Formula & Space group & Case & Method & Remark & Result & measured \\
\hline
ZrS₅ & No. 63 & - & rev-vdW-DF2 & - & enthalpy of formation -0.85 eV/atom & - \\
La₄Ta₂O₁₁ & No. 2 & - & GW (G₀W₀@r²SCAN) & - & calculated band gap 4.86 eV & - \\
ordered Mo₀.₇₅W₀.₂₅Te₂ & No. 44 & - & DFT-LDA & doubtful: it includes the strain energy of another functional's geometry & enthalpy of formation -0.18 eV/atom & - \\
InGa₃NAs₃ & No. 156 & - & DFT (r2SCAN) & - & enthalpy of formation -0.14 eV/atom & - \\
WRu3IrSi5 & P4mm & - & DFT (PBEsol) & - & enthalpy of formation -0.50 eV/atom & - \\
Zr3In2Ga & P4/mmm & - & DFT (PBEsol) & - & volume per atom 20.2 Å^3/atom & - \\
La₅AuS₈ & No. 82 & - & DFT (PBEsol) & - & me* 0.78 m₀ & - \\
K₂TeO₂F₄ & No. 87 & - & DFT (r2SCAN) & - & C33 36.38 GPa; C44 7.49 GPa; VRH Poisson's ratio 0.312; isotropic aggregate VP 2.981 km/s; transverse acoustic velocity vT in polycrystalline form 1.559 km/s; elastic Debye temperature θD 202.2 K & - \\
NbTe4 & P4/mcc & -1.5% biaxial strain in the (100) plane & DFT (PBEsol) & - & volume per atom 28.0 Å^3/atom & unstrained NbTe4 (P4/mcc): volume = 27.67 Å³/atom (diffraction) \\
In₇Pb₅ & No. 25 & under biaxial strain of +0.75% in the (001) plane & HISS & doubtful & strain energy 0.448 meV/atom & - \\
Li₃MgRh₄Zn₄ & No. 8 & - & hybrid DFT (HSE06) & - & enthalpy of formation -0.38 eV/atom & - \\
WIr₂Co & No. 40 & - & HSE12s & doubtful & volume per atom 13.9 Å^3/atom & - \\
Sc₂InAl₂N₅ & No. 2 & - & DFT (PBEsol) & - & reciprocal of the direction-averaged inverse hole effective mass 0.505 m₀ & - \\
Ga₆N₃P₂As & No. 25 & - & DFT (r2SCAN) & - & volume per atom 15.7 Å^3/atom & - \\
AgBC4PN3 & R3m & +2.4% uniaxial strain along [11-20], other dimensions held & r²SCAN+D3(BJ) & doubtful & me* 3.54 m₀ & - \\
Co₂Ni₃ & No. 12 & - & MS0 & - & DOS within ~0.2 eV of EF 0.690 states/eV per atom; spin polarization near EF -58.27 %; largest local spin magnetic moment μ_spin 1.901 Bohr magnetons & - \\
ReFe & No. 51 & - & DFT (PBEsol) & without LO-TO splitting & top zone-centre optical mode 273 cm-1 & - \\
PdCu₄Ga & No. 216 & - & MACE-MPA-0 (machine-learned potential) & - & isotropic shear modulus μ (Hill approximation) 32.11 GPa; E_VRH 88.06 GPa; C11 148.6 GPa; C12 96.80 GPa; C44 37.07 GPa; VRH Poisson's ratio 0.371 & - \\
Sc₆HfZrO₂ & No. 8 & - & DFT (PBEsol) & - & enthalpy of formation -1.22 eV/atom & - \\
ZrNi₄Sb & No. 216 & under biaxial strain of +1.2% in the (001) plane & hybrid DFT (HSE06) & - & calculated band gap 0.00 eV & - \\
Pb₅Mg₂Se₂Te₅ & No. 160 & under biaxial strain of +1% in the (0001) plane & BLYP & - & calculated min. direct gap 0.756 eV & - \\
ordered WTe₁.₂₅S₀.₇₅ & No. 8 & - & r²SCAN+rVV10 & - & enthalpy of formation -0.39 eV/atom & - \\
Ca₂ScRuO₆ & No. 12 & using the Sr₂ScRuO₆ cell parameters & DFT (r2SCAN) & - & largest local spin magnetic moment μ_spin 2.079 Bohr magnetons & - \\
Ta₃W₃Ti₂ & No. 71 & - & DFT (r2SCAN) & - & unit-cell parameter a 3.234 Å; cell parameter along the b axis 4.534 Å; c lattice constant 18.38 Å; ρ 14.66 g/cm³; average nearest-neighbor distance 2.733 Å; shortest center-to-vertex distance in the Ti coordination polyhedron 2.682 Å & - \\